{"formula": "rock salt strontium monosulfide", "case": "+1.5% biaxial strain parallel to (001)", "expt.": "unstrained SrS (NaCl structure, Fm-3m): smallest direct gap = 4.83 eV (2 K, at X)", "xc": "HSE06@PBE", "calculated smallest direct gap [eV]": 4.021}
{"formula": "anatase-type zirconium(IV) oxide", "sg": "I4_1/amd, No. 141", "expt.": "ZrO2 (monoclinic, P21/c): smallest direct gap = 5.3 eV (electron energy loss spectroscopy)", "xc": "GW (G0W0@PBE)", "calculated smallest direct gap [eV]": 5.886}
{"formula": "BaAlGeH", "sg": "P3m1, No. 156", "xc": "B3LYP", "calculated smallest direct gap [eV]": 2.268}
{"formula": "Sc2GaAlN4", "sg": "R3m, No. 160", "xc": "GGA-PBE", "calculated smallest direct gap [eV]": 1.457}
{"formula": "ScInAlN3", "sg": "P3m1", "xc": "PBE0", "calculated smallest direct gap [eV]": 4.322}
{"formula": "GaAlPSb", "sg": "Pmm2", "case": "-3.6% uniaxial strain along [010]", "xc": "HSE", "calculated smallest direct gap [eV]": 0.752}
{"formula": "3C-carborundum", "case": "+2% biaxial strain parallel to (110)", "expt.": "unstrained SiC (3C, F-43m): smallest direct gap = 6.0 eV (298 K)", "xc": "HSE06@PBE", "calculated smallest direct gap [eV]": 5.443}
{"formula": "boron nitride (BN)", "sg": "Fmm2, No. 42", "case": "external pressure of 1 GPa", "expt.": "BN (hexagonal (h-BN), P63/mmc): smallest direct gap = 6.4 eV (film, 300 K, photocurrent spectroscopy)", "xc": "GW (G0W0@PBE)", "calculated smallest direct gap [eV]": 6.174}
{"formula": "YAlN2", "sg": "P3m1", "case": "+1% biaxial strain in the (0001) plane", "xc": "GW (G0W0@PBEsol)", "calculated smallest direct gap [eV]": 3.224}
{"formula": "LaScO3", "sg": "P-6m2", "case": "on the lattice of LaLuO3", "expt.": "unstrained LaScO3 (Pnma): band gap = 6.0 eV (onset of optical conductivity)", "xc": "LDA", "calculated smallest direct gap [eV]": 1.800}
{"formula": "HfSiO4", "sg": "I41/amd", "xc": "BLYP", "calculated smallest direct gap [eV]": 5.971}
{"formula": "AlBP2", "sg": "R3m, No. 160", "case": "-1.5% biaxial strain parallel to (11-20)", "xc": "GLLB-SC", "calculated smallest direct gap [eV]": 1.815}